Calculated properties

cubic ReCrPb₂O₆ in No. 225 was studied in DFT (PBEsol) (remark: doubtful), where its magnetic moment equals 0.10 μB per atom.
Within DFT-LDA, tetragonal Al₆Cu₂CoMn₃ in No. 123 (under an applied pressure of 20 GPa) is found to have a magnetic moment of 0.40 μB per atom.
In experiments on PdMnSb (F-43m), the net moment is 1.32 μB/atom. Within DFT-LDA, half-Heusler PdMnSb in No. 216 (FM) is found to have a magnetic moment of 1.34 μB per atom.
TiReS4 in P-3m1 was studied in optB88-vdW, where its magnetic moment equals 0.00 μB per atom.